DFT results

Calculations on HfZrO4 (P-4m2) (+1.6% uniaxial strain along [110]) with HSE06@PBE yield a calculated bandgap of 6.13 eV. With r²SCAN+rVV10, we obtain for LiInO2 (I41/amd) (-3% biaxial strain in the (001) plane) a calculated bandgap of 2.45 eV. As measured, LiInO2 (I41/amd) has an optical gap of 4.0 eV (from a Tauc plot, at an unstated temperature, by diffuse reflectance, on a powder). With PBEsol, we obtain for an isolated sheet of tungsten disulphide (WS2) (in the WSe2 lattice) a calculated bandgap of 0.86 eV. With PBE0@PBE, we obtain for hexagonal yttrium monoaluminate (P6_3/mmc) (+4.5% equibiaxial strain in (11-20)) a calculated bandgap of 5.64 eV. With GW (G0W0@PBEsol), we obtain for monoclinic PbSnSSe (Pm) ([010] axis strained uniaxially by -1.5%) a calculated bandgap of 0.68 eV. With PBEsol, we obtain for monoclinic Pd2TeSe3 (P2_1) a calculated bandgap of 0.00 eV. With LAK, we obtain for hexagonal dinickel germanide (Ni2Ge) (P6_3/mmc) (at p = 3 GPa) a calculated bandgap of 0.00 eV. Calculations on rock-salt MgS (Fm-3m) (+1.5% biaxial strain in the (001) plane) with BLYP+D3 yield a calculated bandgap of 2.55 eV. Calculations on monoclinic Co2PdPtSi4 (Pm) with PBE yield a calculated bandgap of 0.00 eV. With PBE+rVV10L, we obtain for tetragonal Al2LuYO6 (I-42m) a calculated bandgap of 3.80 eV. With r²SCAN+rVV10, we obtain for HfPb5C3Ge3 (P3m1) (at 4 GPa) a calculated bandgap of 0.00 eV. With GW (G0W0@PBE), we obtain for RbYS2 (R-3m) (+2% biaxial strain in the (11-20) plane) a calculated bandgap of 3.83 eV. Measurements on RbYS2 (R-3m) find a band gap of 4.04 eV (doped, band edge in photoluminescence excitation). Calculations on wurtzite boron monophosphide with GW (G0W0@LDA) yield a calculated bandgap of 1.90 eV. In experiments on BP (zinc blende, F-43m), the band gap is 2.0 eV. With PBE, we obtain for tetragonal Hf2SnBaO6 (P4/mmm) a calculated bandgap of 3.14 eV. Calculations on orthorhombic Zn5SSe3Te (Imm2) (+1.5% equibiaxial strain in (001)) with LDA yield a calculated bandgap of 1.15 eV. Calculations on 2H-tungsten(IV) selenide (+3.6% equibiaxial strain in (0001)) with GW (G0W0@PBE) yield a calculated bandgap of 1.06 eV. In experiments on unstrained WSe2 (2H, P63/mmc), the band gap is 1.2 eV.